First-principles data

| compound | symmetry | system | functional | remark | result | experiment |
|---|---|---|---|---|---|---|
| orthorhombic B3TaTi | Cmcm | (111)-oriented surface | DFT-r2SCAN | - | work function 4.3 eV | - |
| tetragonal Co2Fe2NiTi | P4/nmm | - | DFT-r2SCAN | - | density 7.68 g/cm³; energy above competing phases 96 meV/atom; cohesive energy 4.89 eV/atom; states at Fermi level 0.62 per eV per atom | - |
| tetragonal F6Li2V | P42/mnm | (110)-oriented surface | r²SCAN+rVV10 | - | semilocal ionisation energy 7.21 eV; semilocal electron affinity 6.34 eV | - |
| hexagonal Sb3Y5Zn | P63/mcm | - | r²SCAN+rVV10 | - | energy of formation -1.0 eV/atom | - |
| cubic MgRhSb | F-43m | - | r²SCAN+rVV10 | - | volume 20 Å³/atom | - |
| orthorhombic Ba3PtTe2 | Fddd | - | DFT-r2SCAN | - | volume 40 Å³/atom | - |
| tetragonal Co4Fe3Ge | P4/mmm | - | DFT-r2SCAN | - | net moment 2.0 μB/atom | - |
| tetragonal Ca4Pt | P4/nbm | - | DFT-r2SCAN | - | density 3.51 g/cm³; energy above competing phases 61 meV/atom; cohesive energy 3.26 eV/atom; states at Fermi level 0.45 per eV per atom | - |
| rhombohedral BaO7Pd3 | R-3 | - | r²SCAN+rVV10 | - | mean surface energy of the equilibrium shape 0.86 J/m²; share of the equilibrium shape on its main form of face 50 %; flatness of the equilibrium shape 2.73; elongation of the equilibrium shape 1; sphericity of the equilibrium shape 0.79; formation energy of a 5 nm particle -0.889 eV per atom | - |
| triclinic Cs3H6Lu | P-1 | (101)-oriented surface | DD-RSH-CAM, as a correction to r²SCAN | - | ionisation energy by DD-RSH-CAM 4.98 eV; electron affinity by DD-RSH-CAM -0.34 eV | - |
| monoclinic Co4P3S | Pm | (101)-oriented surface | r²SCAN+rVV10 | - | surface energy 1.2 J/m2 | - |
| orthorhombic MgNi12Si12 | Pmmm | ISPIN = 1 | DFT-r2SCAN | - | density 5.81 g/cm³; cohesive energy 4.96 eV/atom; states at Fermi level 0.254 per eV per atom | - |
| SrZnO2 | P4/mmm | - | DFT-r2SCAN | - | calculated band gap 0.0 eV | SrZnO2 (Pnma): band gap 3.95 eV (nanostructure, optical absorption edge) |
| orthorhombic Bi2PdPt | Cmcm | (010)-oriented surface | DFT-r2SCAN | - | work function 4.1 eV | - |
| rhombohedral HfNY | R-3m | - | DFT-r2SCAN | - | energy of formation -1.3 eV/atom | - |
| BaAu2O2 | I41/amd | - | r²SCAN+rVV10 | - | shear modulus 20 GPa; Young's modulus 56 GPa | - |
| tetragonal ordered In0.5Al0.5S | I4/mcm | - | r²SCAN+rVV10 | - | energy of formation -0.9 eV/atom | - |
| orthorhombic terbium cobaltate | - | - | r²SCAN+U | - | elongation of the equilibrium shape 1.01; flatness of the equilibrium shape 1.02; mean surface energy of the equilibrium shape 1.82 J/m²; sphericity of the equilibrium shape 0.92 | - |
| tetragonal ordered Mg0.5Zn0.5Te | P-4m2 | - | HSE06 with spin-orbit coupling where it matters, averaged at 300 K, over all directions | - | mean hole mass in HSE06 0.67 mₑ | - |
| Bi3Sb3F22 | P1 | - | HSEsol | - | volume 17 Å³/atom | - |
| monoclinic C2N3Ti6 | C2/m | - | DFT-r2SCAN | - | volume 11 Å³/atom | - |
| SnTcSb10As12Te36 | Pm | - | r²SCAN+rVV10 | - | largest atomic moment 1.70 μB; magnetisation 0.00 T; size of the spin polarisation at Fermi level 0.00 %; lead of parallel spins over the best other order -14 meV per magnetic atom | - |
| BaNiIr | Imma | - | DFT-r2SCAN | - | bulk modulus 105 GPa | - |
| rhombohedral Na12Rb2Sr3Te10 | R-3m | - | vdW-DF-cx | - | calculated least direct gap 2.04 eV | - |
| rhombohedral Be2HfN2 | R-3m | - | DFT-r2SCAN | - | volume 10 Å³/atom | - |
| monoclinic Ge2O7Rb2Si | P21 | - | DFT-HSE06 | - | calculated least direct gap 5.03 eV | - |
| rhombohedral AsSe2TlZr2 | R-3m | - | r²SCAN+rVV10 | - | energy of formation -1.3 eV/atom | - |
| rhombohedral Ca6CoN6V | R3 | - | DFT-r2SCAN | the magnetic order is undecided | largest atomic moment 1.65 μB; magnetisation 0.11 T; lead of parallel spins over the best other order 1 meV per magnetic atom | - |
| monoclinic Al12Gd12O41Sr6 | Cm | - | DFT-r2SCAN | the magnetic order is undecided | largest atomic moment 6.90 μB; magnetisation 0.00 T; lead of parallel spins over the best other order -2 meV per magnetic atom | - |
| rhombohedral indium sesquiselenide | R3m | - | DFT-HSE06 | - | calculated least direct gap 1.40 eV; calculated band gap with spin-orbit coupling 1.15 eV | band gap 1.25 eV (alpha (3R), rhombohedral layered, 300 K, scanning tunnelling spectroscopy) |
| tetragonal BeMgTe2 | I-42d | (102)-oriented surface | DFT-r2SCAN | - | ionization energy 5.8 eV | - |
| CoTe3 | Im-3 | - | DFT-r2SCAN | - | energy of formation 0.0 eV/atom | - |